Computed values

According to r²SCAN+rVV10+SOC, a (110) slab of Sc3Au2Cu in P4/mmm (film 4.7 angstroms in thickness) (remark: doubtful: it includes the strain energy of another functional's geometry) has a surface energy of 1.4 J/m².
According to DFT (r2SCAN), CuAl2-type Ta2Ni has a volume of 15 Å³ per atom. Experimentally, it has a volume of 15.55 Å³/atom (diffraction).
According to HISS, the neutral Va_In defect (site 1 of 2) in In2Ga3P4Sb in P1 (calculated in a cell of 30 atoms) has a calculated gap between filled and empty levels of 0.000 eV and a largest spin moment on one atom of 0.534 μB.
At the DFT (r2SCAN) level, the (11-20) surface of YScCSe in R3m (3.6 Å film) shows an electron affinity of 2.2 eV.
According to optB86b-vdW, Ba2Pd4SbS7 in P1 (well-separated dopants) (remark: doubtful: it includes the strain energy of another functional's geometry) has an interaction energy of the pair (negative for attraction) of -1.161 eV.
According to DFT (LDA), the neutral Va_Sb defect (site 2 of 4) in Ge2Sb4STe7 in Cm (relative to the pure elements, supercell of 42 atoms) (remark: doubtful: it includes the strain energy of another functional's geometry) has a formation energy of 1.6 eV.
At the hybrid DFT (HSE06) level, the Cu_Pt defect in La6Ir2PtNi in R3 (1 of 4 replaced) shows a density of states within about 0.4 eV of the Fermi level of 0.628 states/eV per atom.
According to PBEsol+DMFT, Ni8In in I4/mmm has a largest lasting moment of a d shell in the paramagnet of 0.274 μB, a largest instantaneous moment of a d shell of 1.029 μB and a mass enhancement of the quasiparticles of 2.148.
According to DFT (r2SCAN), a (11-20) slab of ScZrSnC in P-6m2 (film 8.3 angstroms in thickness) has a work function of 3.4 eV.
At the hybrid DFT (HSE06) level, the Al_Ni defect in wolframite-type NiMoO4 (1 of 4 replaced) (remark: not the ground state; doubtful) shows a calculated widest gap near the Fermi level of 1.849 eV, a calculated gap between filled and empty levels of 0.745 eV, a net spin moment of the cell of 5 μB and a largest spin moment on one atom of 1.692 μB. In the lab, undoped NiMoO4 (P2/c) shows a band gap of 1.7 eV (polycrystal, 295 K, optical reflectance edge).
According to DFT-PBEsol, a sheet of Pt2S3Se has a calculated widest gap near the Fermi level of 1.552 eV and a calculated gap between filled and empty levels of 1.552 eV.
At the HISS level, a neutral Te vacancy (site 2 of 3) in MgHg3Te4 in Pmn21 (32-atom cell) shows a calculated widest gap near the Fermi level of 1.523 eV and a calculated gap between filled and empty levels of 1.523 eV.